formula; space group; system; functional; remark; result; measured
WTiS2Se2; P-6m2; -; LDA; -; DOS within ~0.2 eV of EF 0.236 states/eV per atom; -
BN; P-6m2; +1% axial strain in the [11-20] direction; rev-vdW-DF2; -; lowest Γ-point phonon frequency excluding acoustic modes (imaginary reported as negative) 49.06 cm-1; -
Fe3NiB4; Cm; +0.5% axial strain in the [100] direction; PBE; -; calculated E_gap 0.00 eV; -
Nb4C3N; Pm-3m; -; r2SCAN; doubtful; DOS within ~0.2 eV of EF 0.365 states/eV per atom; -
ZrGa2-type TiAl2; -; +0.75% axial strain in the [001] direction; WC; -; DOS within ~0.2 eV of EF 0.445 states/eV per atom; -
TiSi; Cmmm; (001)-plane biaxial strain: +1.5%; PBEsol; without LO-TO splitting; highest optical phonon frequency at Γ 367 cm-1; -
La3Ni2; R-3; -; r2SCAN; -; atomic volume 25.4 Å³ per atom; -
TiSiN2O; Cc; -; mBJ; -; hole effective mass (harmonic mean over directions) 2.536 m₀; -
TiSiO4; Cmmm; -; rigid-ion Morse (force field); -; atomic volume 9.4 Å³ per atom; -
NbNiAl2; I4/mmm; -; PBE; doubtful: the cell is unstable against strain in DFT; "elastic stiffness constant C11 184.9 GPa; elastic stiffness constant C12 94.19 GPa; elastic stiffness constant C13 116.5 GPa; elastic stiffness constant C33 202.0 GPa; elastic stiffness constant C44 -23.61 GPa"; -
MnFeCo3Ni3; P4mm; -; PET-OMat-S (machine-learned potential); -; atomic volume 11.1 Å³ per atom; -
TiMoC; I-4m2; (001)-plane biaxial strain: -0.5%; PBE; -; "DOS within ~0.2 eV of EF 0.604 states/eV per atom; strain-induced change in total energy 0.986 meV/atom; mean in-plane stress (negative in compression) -2.215 GPa"; -
Ta5NbN6; R3; at 6 GPa; MACE-MPA-0 (machine-learned potential); doubtful: it relaxed to a cell whose proportions differ from the given one's by over 8%; atomic volume 12.3 Å³ per atom; -
BAs; P-6m2; -; GFN1-xTB (tight binding); -; lowest Γ-point phonon frequency excluding acoustic modes (imaginary reported as negative) -224.9 cm-1; -
Nb2O5; P2/m; -; PBEsol; -; "lattice parameter a 3.836 Å; b lattice parameter 3.848 Å; unit cell dimension c 6.748 Å; density ρ 4.590 g/cm³; average nearest-neighbor distance 1.920 Å; conventional unit cell angle β 105.1 deg"; a = 21.08, b = 3.83, c = 19.33 Å (298 K, powder X-ray diffraction, on the paper's own axes), density 4.55 g/cm³ (H-Nb2O5)
Ba2HgB2O6; R-3m; -; PBE0@PBE; -; calculated E_gap 3.94 eV; -
Ti8CN3; P2/m; +3% axial strain in the [010] direction; PBEsol; -; "DOS within ~0.4 eV of EF 0.567 states/eV per atom; strain-induced change in total energy 12.41 meV/atom; σ (uniaxial, tension positive) 10.66 GPa"; -
ferroelectric orthorhombic HfO2; -; (010)-plane biaxial strain: +0.8%; PBEsol; without LO-TO splitting; highest optical phonon frequency at Γ 734 cm-1; unstrained HfO2 (monoclinic, P21/c): highest zone-centre phonon 774 cm⁻¹ (highest Raman-active mode, Raman spectroscopy)
CoMgCr4O8; F-43m; -; PBEsol; not the ground state; maximum local spin moment 2.844 Bohr magnetons; -
Pd3As; I-4; (001)-plane biaxial strain: +1%; r2SCAN; -; atomic volume 15.4 Å³ per atom; -
Al5InSb6; P31m; -; PET-OMAD-S (machine-learned potential); -; formation enthalpy -0.11 eV atom⁻¹; -
NaAgBr2; P3m1; -; PET-MAD-S 1.6 (machine-learned potential); -; formation enthalpy -1.22 eV atom⁻¹; -
B2CoNi; P4/mmm; -; MACE-MPA-0 (machine-learned potential); without LO-TO splitting; highest optical phonon frequency at Γ 490 cm-1; -
β-GaS; P6_3/mmc; (0001)-plane biaxial strain: -1.5%; r2SCAN+D3(BJ); without LO-TO splitting; highest optical phonon frequency at Γ 377 cm-1; unstrained GaS (layered hexagonal, P63/mmc): highest zone-centre phonon 359 cm⁻¹ (Raman spectroscopy)